Simulation summary

## Ti-Ta-Ru compound TiTaRu2 (P4/mmm)
GGA-PBEsol results
bulk modulus: 252 GPa

## SiC (Cmmm), +2.25% shear strain between [010] and [100]
PBE+D3(BJ) results
bulk modulus: 118 GPa
measured: unstrained SiC (phase not stated): bulk modulus = 213 GPa (ceramic)

## Pd (Fm-3m)
GGA-PBE results
density of states within about 0.2 eV of the Fermi level: 2.102 states/eV per atom
mean Fermi velocity: 2.933 10⁵ m/s
Drude plasma energy (mean over directions): 7.411 eV
resistivity times mean free path, ρλ (mean over directions): 4.157 10⁻¹⁶ Ω m²
measured: plasma energy = 5.67 eV (from infrared Drude fit, optical)

## bcc W
GGA-PBEsol results
density of states within about 0.2 eV of the Fermi level: 0.463 states/eV per atom
mean Fermi velocity: 8.253 10⁵ m/s
Drude plasma energy (mean over directions): 7.821 eV
resistivity times mean free path, ρλ (mean over directions): 7.885 10⁻¹⁶ Ω m²
measured: plasma energy = 7 eV (infrared surface-wave interferometry); W (Im-3m): product of resistivity and mean free path = 10.1 10⁻¹⁶ Ω m² (film, by Fuchs' model, Fuchs-Sondheimer fit of resistivity against thickness)

## TiH2 (titanium hydride) (P42/mnm)
LDA (VWN) results
density of states within about 0.2 eV of the Fermi level: 0.350 states/eV per atom

## Hf-Ga compound Hf2Ga (I4/mcm)
GGA-PBEsol results
lattice constant a: 6.604 Å
lattice constant c: 5.244 Å
density: 12.39 g/cm³
mean distance to the nearest neighbour: 2.756 Å
measured: a = 6.69, c = 5.294 Å (diffraction)

## zinc-blende ZnSe (F-43m), -2.4% uniaxial strain along [001], other dimensions held
RPBE+D3 results
energy relative to the unstrained cell: 3.292 meV/atom
uniaxial stress, positive in tension: -1.932 GPa

## ScInAlN3 (scandium indium aluminum nitride) (P3m1), +3% uniaxial strain along [0001]
PBEsol on HSE06 bands+SOC results
electron mobility at 300 K (mean over directions): 182.1 cm²/(V s)
electron mobility at 300 K (along the stress): 182.3 cm²/(V s)
electron mobility at 300 K (across the stress, on average): 182.0 cm²/(V s)
hole mobility at 300 K (mean over directions): 59.34 cm²/(V s)
hole mobility at 300 K (along the stress): 36.72 cm²/(V s)
hole mobility at 300 K (across the stress, on average): 70.65 cm²/(V s)